Simulation summary

Q: What does GGA-PBEsol give for Mo2Ta5 [R-3m, rhombohedral]?
A: The density of states within about 0.2 eV of the Fermi level is 0.956 states/eV per atom, the shear modulus (Hill average) is 70.65 GPa, the Young's modulus (Hill average) is 192.0 GPa, the elastic constant C11 is 312.1 GPa, the elastic constant C12 is 187.2 GPa and the elastic constant C13 is 170.9 GPa.

Q: What does GGA-PBEsol give for LaSe8Y3 [Cm, monoclinic]?
A: The hole mass (harmonic mean over directions) is 0.919 m_e, the shear modulus (Hill average) is 19.92 GPa, the Young's modulus (Hill average) is 53.94 GPa, the highest zone-centre vibration of the computed cell is 272.7 cm⁻¹, the Poisson's ratio (Hill average) is 0.354 and the longitudinal speed of sound in a polycrystal is 4.036 km/s.

Q: What does optPBE-vdW give for GaInRb2S4 [P2/m, monoclinic]?
A: The formation energy is -0.97 eV/atom.

Q: What does GW (G0W0@HSE06) give for beta-GaS [P63/mmc]?
A: The calculated smallest direct gap is 3.435 eV.
Experimentally, it has a smallest direct gap of 2.92 eV (modulated reflectance at room temperature).